In experiments on unstrained CdTe (F-43m), the volume is 34.01 Å³/atom (diffraction). DFT (PBE) predicts that hexagonal cadmium telluride [P63mc] (+0.5% uniaxial strain parallel to [1-100]) has a volume of 37 Å³ per atom.
GLLB-SC predicts that Mo2S3Se [P-3m1] has a hole mass (harmonic mean over directions) of 0.869 m_e.
DFT (PBE) gives Mo2Nb2CN3 [P3m1] (constrained to the Mo2Ru2CN3 lattice) a mean distance to the nearest neighbour of 2.191 Å and a mean distance from the Nb site to its 3 nearest neighbours of 2.208 Å.
DFT (PBEsol) predicts that Ba2MgOsO6 (barium magnesium osmium oxide) [Fm-3m] (under 3 GPa) has a magnetic moment of 0.2 μB per atom.